Q: What does r2SCAN+rVV10, without spin-orbit coupling, averaged at 300 K, over all directions give for BiInSe [Pnma, No. 62]?
A: The direction-averaged hole mass is 0.61 m_e.

Task: estimate the Boltzmann equation in r2SCAN result for Na5VO5 [Pbcm].
Answer: fractional contribution of intermode tunnelling to κ_ph at T = 300 K from the phonon Boltzmann equation in r2SCAN 30.79 %, anisotropy factor κ_lat(max)/κ_lat(min) at T = 300 K from the BTE with the r2SCAN meta-GGA 1.31, 300 K lattice thermal conductivity (LTC) in the lowest-κ direction from r2SCAN Boltzmann transport calculations 1.65 W/(m·K), r2SCAN average phonon linewidth-to-frequency ratio at 300 K 3.7 % and average κ_L (r2SCAN, 300 K) 1.95 W/(m·K)

Task: estimate the DFT-r2SCAN result for Sm2Pd4Ga3 [C2/m, No. 12].
Answer: D_calc 9.38 g/cc, decomposition energy ΔE_d (compound minus competing phases) 71 meV per atom and total DOS at the Fermi energy 0.58 per eV per atom

Task: estimate the DFT-r2SCAN result for a hexagonal monocalcium aluminate(0001) slab.
Answer: γ_surf 1.49 J/m²

Q: What does DFT-r2SCAN give for the (311) surface of Zr4Os2N [Fd-3m]?
A: The γ_surf is 2.37 J/m².

Q: What does r2SCAN+rVV10 with independent particles and HSE06's gap give for Mg4Te3S [Pmm2]?
A: The difference in optical absorption threshold between polarizations is 0.26 eV, the electronic contribution to the relative permittivity at the independent-particle level is 4.94, the theoretical maximum solar cell efficiency for a film 500 nm thick is 4.1 % and the α at λ = 589 nm is 0.00 per μm.

Task: estimate the DD-r2SCANH with spin-orbit coupling result for KTlO2 [R-3m, No. 166].
Answer: theoretical E_g 2.81 eV

Q: What does r2SCAN+U give for NaFeSnO4 [Pnma]?
A: The net magnetization is 0.00 μB per atom.

Q: What does r2SCAN+rVV10 give for In3GaSb4 [I-42m, No. 121]?
A: The net magnetization is 0.00 μB per atom.

Task: estimate the r2SCAN+rVV10 result for magnesium telluride [F-43m, No. 216].
Answer: modulus of rigidity 13 GPa and Young's modulus E 35 GPa

Task: estimate the DFT-r2SCAN result for a LiZn3Ga(150) slab [Cmcm, No. 63].
Answer: electron work function 4.11 eV

Task: estimate the DFT-r2SCAN result for Er2O2Te [I4/mmm, No. 139] (remark: 4f levels left out).
Answer: theoretical E_g 1.28 eV

Task: estimate the r2SCAN+rVV10 result for Y2Te [I4/mmm].
Answer: hyperbolic window width ΔE 0.00 eV, CIELAB chroma C*_ab 9, color coordinate L* 74, a* 3, b* (yellowness/blueness) 8.4 and lowest plasma energy ħω_p over all polarisations 1.33 eV

Q: What does the bands' velocities (r2SCAN, with PBEsol's spin-orbit correction) give for YAuIn [P-62m, No. 189]?
A: The r2SCAN plasma frequency is 3.27 eV.

Q: What does DFT-r2SCAN give for ZrNi2Zn3 [P6/mmm, No. 191]?
A: The r2SCAN square-wire resistivity ρ (w = 8 nm, T = 300 K, any SOC correction included) is 25.7 uOhm cm, the r2SCAN Drude scattering time τ of electrons at 300 K, including any SOC correction is 8.3 fs, the ρ_ph(77 K) from Ziman's formula (r2SCAN, with any SOC correction) is 4.98 uOhm cm, the r2SCAN plasma energy including any spin-orbit correction is 4.42 eV, the phonon-limited (1/ρ)(dρ/dT) at T = 300 K is 0.358 % per K and the resistivity along the most resistive direction divided by that along the least resistive (r²SCAN, any spin-orbit correction included) is 2.59.

Task: estimate the DFT-r2SCAN result for Sc5Ni2 [C2/c].
Answer: heat of formation -0.28 eV per atom

Q: What does r2SCAN+rVV10 give for CsDy2Cl7 [Pnma, No. 62]?
A: The incompressibility is 22 GPa.

Task: estimate the DFT-r2SCAN result for Al2AsP [P-4m2, No. 115].
Answer: κ_ph,a (300 K, r2SCAN BTE) 69.32 W/(m·K), component of the lattice thermal conductivity tensor along b at 300 K (DFT-r2SCAN, BTE) 69.32 W/(m·K), c-axis phonon thermal conductivity κ_ph at T = 300 K (Boltzmann transport equation, r²SCAN meta-GGA) 53.99 W/(m·K), mean free path above which phonons carry half of the heat at 300 K (Boltzmann transport, r²SCAN) 427.4 nm, average LTC at 300 K excluding isotope scattering, from r2SCAN Boltzmann transport calculations 64.21 W/(m·K) and proportion of heat-carrying phonon scattering due to four-phonon interactions in an r2SCAN BTE calculation at 300 K 7.5 %

Q: What does r2SCAN+rVV10, for the best-conducting or the mean polarisation give for SrHfSb2 [R-3m, No. 166] (remark: above a zero of ε1 at 0.54 eV that is too damped to count)?
A: The first plasmon energy E_p (best-conducting or mean polarisation) is 14.50 eV.

Task: estimate the DFT-r2SCAN result for ZnAs2 [P21/c].
Answer: D_calc 5.12 g/cc, decomposition energy ΔE_d (compound minus competing phases) -91 meV per atom and cohesive energy 2.63 eV per atom
As measured, it has a density of 5.08 g/cm³.

Q: What does DFT-r2SCAN give for a Sc2SiS(010) slab [Cmcm, No. 63]?
A: The electron work function is 3.25 eV.

Task: estimate the DFT-HSE06 result for Ba4SiBr4 [C2/m, No. 12].
Answer: theoretical minimum vertical gap between the valence and conduction bands 0.99 eV, D_calc 3.73 g/cc and decomposition energy ΔE_d (compound minus competing phases) 2 meV per atom

Q: What does an independent-particle absorption spectrum (r2SCAN+rVV10, shifted to HSE06's gap) give for Ag2SiS3 [P21/c, No. 14]?
A: The theoretical optical absorption edge minus bandgap is 0.40 eV, the optical birefringence at 589 nm is 0.063 and the n at 589 nm is 2.56.

Q: What does DFT-HSE06 give for MgGe(BO3)2 [R-3, No. 148]?
A: The a-axis lattice thermal conductivity at 300 K (BTE, HSE06) is 20.46 W/(m·K), the lattice thermal conductivity κ_b at 300 K from HSE06 BTE calculations is 20.46 W/(m·K), the κ_L,c (300 K, BTE, HSE06) is 11.83 W/(m·K), the mean free path above which phonons carry half of the heat at 300 K (Boltzmann transport, HSE06) is 37.0 nm, the average lattice thermal conductivity without isotope scattering at 300 K from the Boltzmann transport equation using HSE06 is 18.44 W/(m·K) and the four-phonon scattering fraction for heat-carrying phonons at 300 K (BTE, HSE06) is 3.5 %.

Task: estimate the DFT-r2SCAN result for Heusler ScNi2Sn.
Answer: heat of formation -0.53 eV per atom

Q: What does DFT-r2SCAN give for Ni3PtAl4 [P4/mmm, No. 123]?
A: The current spin polarisation (positive for majority spin) is 0.00 %, the smallest unscreened plasma frequency for any polarisation direction is 6.12 eV, the maximum directional plasma frequency ω_p,max is 6.55 eV, the resistivity × mean free path (ρλ) is 8.7 10⁻¹⁶ Ω m², the resistivity times electron mean free path along the axis where the product is smallest is 8.1 10⁻¹⁶ Ω m² and the resistivity scaling figure of merit ρ_0 × λ (worst axis) is 10.2 10⁻¹⁶ Ω m².

Q: What does DFT-HSE06 give for beta-barium hydroxide?
A: The theoretical E_g is 6.44 eV.

Q: What does DFT-HSE06 give for Na2SrGeSe4 [I-42m]?
A: The theoretical E_g is 2.65 eV.

Q: What does DFT-r2SCAN give for ScAlCO [P63mc]?
A: The V/N is 11.6 Å³/atom.
Experimentally, ScAlCO (R-3m) has a volume of 11.55 Å³/atom (293 K, diffraction).

Task: estimate the DFT-r2SCAN result for Cr4GaAlC2 [P-6m2].
Answer: theoretical E_g 0.00 eV

Task: estimate the DFT-r2SCAN result for Sr3CaSi8 [R32, No. 155].
Answer: V/N 22.9 Å³/atom

Q: What does DFT-HSE06 give for Y3BiO7 [Cmcm, No. 63]?
A: The theoretical minimum vertical gap between the valence and conduction bands is 3.12 eV and the theoretical band gap including spin-orbit coupling is 2.92 eV.